Simulation summary

We ran GGA-PBEsol on wurtzite gallium monoarsenide (under uniaxial strain of +1.2% in the [0001] direction) and found that its lowest ω_opt(Γ) (< 0 if imaginary) is 58.37 cm⁻¹.
When NaCrF3 (Cmcm) is calculated with PET-OMat-S (machine-learned potential), the lowest ω_opt(Γ) (< 0 if imaginary) is -321.0 cm⁻¹.
When antiperovskite Cr3GaN (-3.6% isotropic strain within the (001) plane) is calculated with GGA-PBE, the lowest ω_opt(Γ) (< 0 if imaginary) is 69.84 cm⁻¹.
We ran GFN1-xTB (tight binding) on 2H-NbS2 (P63/mmc) and found that its lowest ω_opt(Γ) (< 0 if imaginary) is -49.67 cm⁻¹.
We ran GGA-PBEsol on hafnium monosilicide (Cmmm) and found that its lowest ω_opt(Γ) (< 0 if imaginary) is 94.29 cm⁻¹.
When CoFeB (Ima2) is calculated with PET-OMat-S (machine-learned potential), the lowest ω_opt(Γ) (< 0 if imaginary) is 158.9 cm⁻¹.
When zinc-blende InP (F-43m) (+2% uniaxial strain along [111], other dimensions held) is calculated with GFN1-xTB (tight binding), the lowest ω_opt(Γ) (< 0 if imaginary) is 318.6 cm⁻¹.
When w-boron nitride (P6_3mc) (under uniaxial strain of +1.5% in the [0001] direction) is calculated with PBE+D3(BJ), the lowest ω_opt(Γ) (< 0 if imaginary) is 471.2 cm⁻¹ and the average ε∞ is 4.632. Experiment gives unstrained BN (F-43m) an electronic permittivity of 4.5.
We ran SevenNet-0 (machine-learned potential) on BaAg2Se2 (I4/mmm) (-1% isotropic strain within the (001) plane) and found that its lowest ω_opt(Γ) (< 0 if imaginary) is 42.39 cm⁻¹.
When cubic perovskite strontium tin oxide is calculated with GGA-PBEsol, the lowest ω_opt(Γ) (< 0 if imaginary) is 59.49 cm⁻¹, the average ε∞ is 4.304, the directionally averaged long-wavelength refractive index is 2.075 and the Δn (ne − no) is 0.000.
When ZnCuO2 (P4/mmm) is calculated with SevenNet-l3i5 (machine-learned potential), the lowest ω_opt(Γ) (< 0 if imaginary) is -265.6 cm⁻¹.
We ran MACE-MPA-0 (machine-learned potential) on Tl2InGaSe4 (I-42m) and found that its lowest ω_opt(Γ) (< 0 if imaginary) is -27.96 cm⁻¹.
We ran Stillinger-Weber (force field) on Cd2SSe (P3m1) (at 1 GPa) and found that its lowest ω_opt(Γ) (< 0 if imaginary) is 85.45 cm⁻¹.
When 2H-carborundum (under uniaxial strain of -2.25% in the [11-20] direction) is calculated with GGA-PBEsol, the lowest ω_opt(Γ) (< 0 if imaginary) is 250.4 cm⁻¹, the average ε∞ is 7.138 and the directionally averaged long-wavelength refractive index is 2.672. When unstrained SiC (2H, P63mc) is measured, the electronic permittivity is 6.51 (in the basal plane) and the refractive index is 2.6686 (at 500 nm).
We ran MACE-MPA-0 (machine-learned potential) on rock-salt ZrN (Fm-3m) (+0.75% uniaxial strain along [001]) and found that its lowest ω_opt(Γ) (< 0 if imaginary) is 400.0 cm⁻¹.
We ran GGA-PBE on 2H-CuInO2 (P63/mmc) (+1.6% biaxial strain in the (11-20) plane, other dimensions held) and found that its lowest ω_opt(Γ) (< 0 if imaginary) is 41.82 cm⁻¹.
When W3Ag (R-3m) is calculated with MACE-MPA-0 (machine-learned potential), the lowest ω_opt(Γ) (< 0 if imaginary) is -29.49 cm⁻¹.
When SiGe (P3m1) (under uniaxial strain of -1.5% in the [1-100] direction, other dimensions fixed) is calculated with Tersoff (force field), the lowest ω_opt(Γ) (< 0 if imaginary) is 81.54 cm⁻¹.
When Ba3GeTe4 (Pm-3m) is calculated with RPBE, the lowest ω_opt(Γ) (< 0 if imaginary) is -136.8 cm⁻¹.
We ran LDA on SrIn2As2 (P6_3/mmc) (under uniaxial strain of -3.6% in the [11-20] direction) and found that its lowest ω_opt(Γ) (< 0 if imaginary) is 30.58 cm⁻¹.
We ran GGA-PBEsol on β-trisilicon tetranitride and found that its lowest ω_opt(Γ) (< 0 if imaginary) is 173.9 cm⁻¹.
We ran MACE-MPA-0 (machine-learned potential) on SnSi2Ge3 (I-4m2) and found that its lowest ω_opt(Γ) (< 0 if imaginary) is 68.21 cm⁻¹.
We ran PET-OMAD-S (machine-learned potential) on In4AsSb3 (P-4m2) (at 1 GPa) and found that its lowest ω_opt(Γ) (< 0 if imaginary) is 37.96 cm⁻¹.
When TaSi4C5 (R3m) is calculated with GFN1-xTB (tight binding), the lowest ω_opt(Γ) (< 0 if imaginary) is 69.61 cm⁻¹.
We ran PET-OMat-S+D3(BJ) (machine-learned potential) on 2H-WSe2 (P63/mmc) (+1.2% biaxial strain in the (0001) plane) and found that its lowest ω_opt(Γ) (< 0 if imaginary) is 21.93 cm⁻¹.
When BaCd3Te4 (Pm-3m) is calculated with MACE-MPA-0 (machine-learned potential), the lowest ω_opt(Γ) (< 0 if imaginary) is -53.65 cm⁻¹.
We ran PET-OMat-S (machine-learned potential) on ZrTi2NiSi4 (Pm) and found that its lowest ω_opt(Γ) (< 0 if imaginary) is 97.36 cm⁻¹.
We ran MACE-MPA-0 (machine-learned potential) on Bi3As5 (R3m) (remark: doubtful: it relaxed to a cell whose proportions differ from the given one's by over 8%) and found that its lowest ω_opt(Γ) (< 0 if imaginary) is 40.12 cm⁻¹.
When PtIn2 (Fm-3m) (-1% biaxial strain in the (001) plane) is calculated with GGA-PBEsol, the lowest ω_opt(Γ) (< 0 if imaginary) is 134.6 cm⁻¹.
We ran GGA-PBEsol on half-Heusler hafnium nickel stannide and found that its lowest ω_opt(Γ) (< 0 if imaginary) is 173.1 cm⁻¹.
We ran GGA-PBE on cobalt monotelluride (P6_3/mmc) (ε_biax = +1.5% in the (0001) plane, all other strains zero) and found that its lowest ω_opt(Γ) (< 0 if imaginary) is 76.09 cm⁻¹.
We ran PBE+D3(BJ) on orthorhombic mercury monoxide (sheared by +0.75% between the [001] and [100] axes) and found that its lowest ω_opt(Γ) (< 0 if imaginary) is 35.52 cm⁻¹, its average ε∞ is 6.157 and its directionally averaged long-wavelength refractive index is 2.481. As measured, unstrained HgO (Pnma) has a refractive index of 2.5 (293 K).